First-principles data

ZrAs [Fm-3m] / PW91 / bulk modulus 123 GPa
Co1 Cu1 Ni1 [Cm] / MACE-MPA-0 (machine-learned potential) / bulk modulus 165 GPa
rock-salt InAs [Fm-3m] / PET-MAD-S 1.6 (machine-learned potential) / bulk modulus 61 GPa [observed: bulk modulus = 40.6 GPa (rock-salt, high-pressure phase, extrapolated to zero pressure, EDXD)]
ordered Sr0.5Ca0.5Mg2Sb2 [P2/m] / DFT (PBEsol) / bulk modulus 42 GPa
4H-germanium, initialized in the P63/mmc phase / DFT-LDA / bulk modulus 74 GPa [observed: Ge (diamond cubic, Fd-3m): bulk modulus = 77 GPa]
Ga2BSbAs2 [P3m1] / PET-OMAD-S (machine-learned potential) / bulk modulus 74 GPa
Bi1 Mn1 Sn1 [Fmmm] / MACE-MPA-0 (machine-learned potential) / bulk modulus 52 GPa
Se2 Ta1 Te2 Zr1 [P2/m] / DFT (PBEsol) / bulk modulus 30 GPa
cubic barium titanate [Pm-3m] / DFT (PBE) / bulk modulus 163 GPa [observed: bulk modulus = 200 GPa (cubic perovskite)]
epsilon-indium monoselenide / PBE+D3(BJ) / bulk modulus 27 GPa [observed: InSe (phase not stated): bulk modulus = 24 GPa]
cesium cadmium triiodide (CsCdI3) [Pm-3m] / DFT (PBEsol) / bulk modulus 23 GPa
B2 RuAl [Pm-3m] / SevenNet-0 (machine-learned potential) / bulk modulus 177 GPa [observed: bulk modulus = 208 GPa (polycrystal, experimental column of Table 8)]
cubic BaSnO3 [Pm-3m] / DFT (PBE) / bulk modulus 119 GPa [observed: bulk modulus = 146 GPa (cubic, ceramic)]
Nb [Im-3m] / TPSS / bulk modulus 179 GPa [observed: bulk modulus = 170.3 GPa (bcc)]
ordered Ti0.5Zr0.5WSi2 [Pmm2] / PET-MAD-S 1.6 (machine-learned potential) (remark: doubtful: it relaxed to a cell whose proportions differ from the given one's by over 8%) / bulk modulus 142 GPa
titanium nitride (TiN), with the lattice vectors of ZrN / PET-OMAD-S (machine-learned potential) / bulk modulus 104 GPa [observed: unstrained TiN (cubic, Fm-3m): bulk modulus = 325 GPa]